DFT results

MoSeTe, sheet
functional: PBEsol
computed band gap E_g: 0.2 eV

hexagonal La₂Hg (space group P6₃/mmc), cell parameters taken from La₂In
functional: LDA
computed band gap E_g: 0.0 eV

rhombohedral ordered Mg₀.₅Zn₀.₅Se (space group R3̄m), ε_[0001] = -1%, uniaxial
functional: HSE06@PBE
computed band gap E_g: 1.1 eV

trigonal ordered Mg₀.₂₅Zn₀.₇₅O (space group P3m1), ε_[0001] = +4.5%, uniaxial
functional: PBEsol
computed band gap E_g: 1.0 eV
experiment: Mg0.25Zn0.75O (alloy, P63mc): band gap = 3.83 eV (film, optical absorption)

ZrVC2 (space group C2/m)
functional: r2SCAN+rVV10
computed band gap E_g: 0.0 eV

rhombohedral LaSb₂FeO₆ (space group R3), under an applied pressure of 7.5 GPa
functional: HSE03
computed band gap E_g: 1.9 eV

Be3MgS2Te2 (space group R3m)
functional: B3LYP
computed band gap E_g: 3.1 eV

tetragonal ordered Sn₀.₅Ge₀.₂₅Si₀.₂₅ (space group P4̄m2), -0.5% (001) biaxial strain
functional: PW91
computed band gap E_g: 0.0 eV

In2AlAs2Sb (space group Imm2), -1% uniaxial strain along [001]
functional: rev-vdW-DF2
remark: doubtful: the gap is so narrow that the bands may be crossed or inverted
computed band gap E_g: 0.0 eV

CuScAsCl, two-dimensional structure
functional: PBE
computed band gap E_g: 0.0 eV

zinc-blende AlP (space group F-43m), +2% biaxial strain in the (001) plane
functional: PBEsol
computed band gap E_g: 1.2 eV
experiment: unstrained AlP (F-43m): band gap = 2.45 eV (300 K, indirect absorption edge)

ScTaO4 (space group P-4m2), at 9 GPa
functional: PBE
computed band gap E_g: 2.6 eV